Calculated properties

At the r2SCAN+rVV10 level, Ba(OH)F·H$_{2}$O [Pm, #6] (no spin) shows a mean atomic volume of 10.0 Å^3/atom.
According to DFT-PBE, Rb$_{2}$OsO$_{5}$ [P6$_{3}$/mmc, #194] has a mean atomic volume of 20.9 Å^3/atom.
According to DFT-r2SCAN, Hf$_{5}$Ga$_{4}$Pb [Pmmn, #59] has a mean atomic volume of 19.6 Å^3/atom.
At the DFT-r2SCAN level, ordered Sr$_{1.5}$Ca$_{0.5}$Bi [Immm, #71] shows a mean atomic volume of 38.0 Å^3/atom.
According to r2SCAN+D4, La$_{4}$CNTeCl$_{3}$ [R3m, #160] has a mean atomic volume of 27.3 Å^3/atom.
At the DFT-r2SCAN level, Sr$_{2}$AgCd [Fm$\bar{3}$m, #225] shows a mean atomic volume of 31.3 Å^3/atom.
At the DFT-PBE level, Ag$_{2}$MoS$_{4}$ [I$\bar{4}$2m, #121] shows a mean atomic volume of 28.5 Å^3/atom.
At the DFT-r2SCAN level, LiRh6GaH [F-43m] shows a mean atomic volume of 12.3 Å^3/atom.
According to DFT-r2SCAN, Cu$_{4}$Mn$_{5}$F$_{18}$ [C2, #5] has a mean atomic volume of 12.2 Å^3/atom.
At the DFT-PBE level, Be$_{4}$SiN$_{4}$ [P$\bar{4}$3m, #215] shows a mean atomic volume of 7.4 Å^3/atom.
At the r2SCAN+rVV10 level, Rb$_{2}$ScAlF$_{8}$ [I4/mmm, #139] shows a mean atomic volume of 15.6 Å^3/atom.
According to r2SCAN+U+rVV10, RbVMoCl$_{6}$ [P312, #149] has a mean atomic volume of 28.7 Å^3/atom.
According to DFT-HSE06, Ba$_{2}$BiCoO$_{6}$ [I4/mmm, #139] has a mean atomic volume of 14.0 Å^3/atom.
When SrSeO3 (P21/m) is measured, the volume is 15.29 Å³/atom (295 K, diffraction). At the DFT-PBE level, SrSeO$_{3}$ (strontium selenite) [P2$_{1}$/m, #11] shows a mean atomic volume of 16.1 Å^3/atom.
According to DFT-r2SCAN, ordered Sr$_{0.5}$Ca$_{0.5}$AuSi [P$\bar{3}$m1, #164] has a mean atomic volume of 23.2 Å^3/atom.
At the r2SCAN+U level, Cd$_{2}$Ni$_{3}$O$_{5}$ [R$\bar{3}$m, #166] shows a mean atomic volume of 10.6 Å^3/atom.
At the DFT-r2SCAN level, Mg$_{2}$Zr$_{7}$Pt [P4mm, #99] shows a mean atomic volume of 22.2 Å^3/atom.
According to r2SCAN+rVV10, Ba$_{2}$Ag$_{17}$ [R$\bar{3}$m, #166] has a mean atomic volume of 20.2 Å^3/atom.
According to r2SCAN+rVV10, TlCuMn$_{2}$Te$_{3}$ [Amm2, #38] has a mean atomic volume of 27.0 Å^3/atom.
At the r2SCAN+rVV10 level, CuAuI$_{2}$ [P$\bar{4}$2m, #111] shows a mean atomic volume of 30.0 Å^3/atom.
According to DFT-r2SCAN, Ca2Ag3Pb [P6/mmm] has a mean atomic volume of 24.7 Å^3/atom.
As measured, Cr3Ga (Pm-3n) has a volume of 12.58 Å³/atom (diffraction). At the DFT-PBE level, Cr$_{3}$Ga [Pm$\bar{3}$n, #223] shows a mean atomic volume of 12.1 Å^3/atom.
In experiments on CuH4Cl2O2 (Pmna), the volume is 12.30 Å³/atom (100 K, diffraction). According to r2SCAN+rVV10, CuCl$_{2}$·2H$_{2}$O [C2/m, #12] has a mean atomic volume of 11.9 Å^3/atom.
At the r2SCAN+rVV10 level, ZnAlSbTe [Pmm2, #25] shows a mean atomic volume of 28.7 Å^3/atom.